Computed values

We ran GGA-PBEsol on Ba8As4OH2 (space group I4/mmm) (+0.5% uniaxial strain along [001]) and found that its calculated energy gap is 0.57 eV.

We ran SevenNet-0+D3(BJ) (machine-learned potential) on rhombohedral perovskite potassium niobate and found that its bulk elastic modulus is 123 GPa. Experimentally, KNbO3 (perovskite, Amm2) has a bulk modulus of 138 GPa.

When Ni3Ag3Sn2 (space group Pm) is calculated with WC (remark: doubtful: it includes the strain energy of another functional's geometry), the formation energy from the elements is 0.00 eV/atom.

We ran GGA-PBEsol on Ba2ZrPbO6 (space group P4/mmm) and found that its V/N is 15.2 A^3/atom.

When Nb3Sb (space group Pm-3n) is calculated with GGA-PBE, the V/N is 18.4 A^3/atom. As measured, it has a volume of 18.19 Å³/atom (diffraction).

When FeMn (space group Pm-3m) is calculated with r2SCAN meta-GGA, the calculated energy gap is 0.00 eV.

When MgZn3O4 (space group Amm2) (-0.8% uniaxial strain along [010]) is calculated with vdW-DF-cx, the strain energy E_s is 0.212 meV/atom and the axial stress under uniaxial loading (tensile positive) is -0.689 GPa.

When In3Ga2AlN6 (space group P3m1) (-0.5% uniaxial strain along [0001]) is calculated with GGA-PBEsol, the strain energy E_s is 0.317 meV/atom and the axial stress under uniaxial loading (tensile positive) is -1.432 GPa.

When Ag3SnP7 (space group P21/m) (+3% biaxial strain in the (001) plane) is calculated with HSE06@PBE, the calculated energy gap is 1.28 eV.

We ran HSE06@PBE on HfSiC2 (space group P63mc) (+1.5% biaxial strain in the (10-10) plane, other dimensions held) and found that its calculated smallest valence-to-conduction band gap at the same k-point is 1.792 eV.

When PtCu5 (space group Cmmm) is calculated with r2SCAN meta-GGA, the longest Pt–X distance (X = first-shell neighbor) is 2.607 Å.

We ran MACE-MPA-0 (machine-learned potential) on Sr2ZrFeO6 (space group Fm-3m) (+1.6% uniaxial strain along [110]) and found that its strain energy E_s is 1.573 meV/atom and its axial stress under uniaxial loading (tensile positive) is 2.382 GPa.

When zinc silicon nitride (space group R3m) is calculated with DFT-LDA, the hole effective mass (harmonic mean over directions) is 0.647 mₑ, the polycrystalline shear modulus in the Voigt-Reuss-Hill approximation is 98.74 GPa, the aggregate Young's modulus Y (VRH) is 254.2 GPa, the elastic tensor component C11 is 357.9 GPa and the elastic tensor component C12 is 130.4 GPa.

When GeSiN2O (space group P21) is calculated with GGA-PBE, the shortest bond length from Si to its first coordination sphere is 1.641 Å and the longest Si–X distance (X = first-shell neighbor) is 1.746 Å.

We ran GGA-PBE on Os4GeSi3 (space group R3) (+3% biaxial strain in the (11-20) plane) (remark: doubtful: the gap is so narrow that the bands may be inverted) and found that its effective mass of electrons is 1.24 mₑ.

We ran GLLB-SC on a 2D slab of Cu2WS2Se2 and found that its hole effective mass (harmonic mean over directions) is 0.510 mₑ.